{"formula": "Ba2Cu3O4Cl2", "sg": "I4/mmm", "lab value": "a = 5.517, c = 13.808 Å (diffraction)", "xc": "r2SCAN", "lattice parameter a [Å]": 5.494, "unit-cell edge length c [Å]": 14.155}
{"formula": "YAuGe", "sg": "P63mc", "lab value": "a = 4.41, c = 7.309 Å (diffraction)", "xc": "vdW-DF2", "lattice parameter a [Å]": 4.599, "unit-cell edge length c [Å]": 7.627}
{"formula": "trippkeite (CuAs2O4)", "lab value": "a = 8.592, c = 5.573 Å (diffraction)", "xc": "optB88-vdW", "lattice parameter a [Å]": 8.687, "unit-cell edge length c [Å]": 5.622}
{"formula": "AuBe5-type ZrNi5", "lab value": "a = 6.708 Å (powder, X-ray diffraction)", "xc": "BEEF-vdW", "lattice parameter a [Å]": 6.746}
{"formula": "perovskite YFeO3", "lab value": "a = 5.591, b = 7.604, c = 5.282 Å (powder XRD, on the paper's own axes)", "xc": "PBE0", "lattice parameter a [Å]": 5.582, "b-axis lattice constant [Å]": 7.607, "unit-cell edge length c [Å]": 5.274}
{"formula": "cubic Laves phase HfZn2", "lab value": "a = 7.32 Å (diffraction)", "xc": "revTPSS", "lattice parameter a [Å]": 7.224}
{"formula": "EuGa2Se4", "sg": "#70", "lab value": "a = 12.736, b = 21.336, c = 21.579 Å (diffraction, on the paper's own axes)", "xc": "HSEsol", "lattice parameter a [Å]": 12.669, "b-axis lattice constant [Å]": 21.182, "unit-cell edge length c [Å]": 21.502}
{"formula": "Ca2N", "sg": "#166", "lab value": "a = 3.627, c = 18.972 Å (298 K, diffraction)", "xc": "SCAN", "lattice parameter a [Å]": 3.583, "unit-cell edge length c [Å]": 19.222}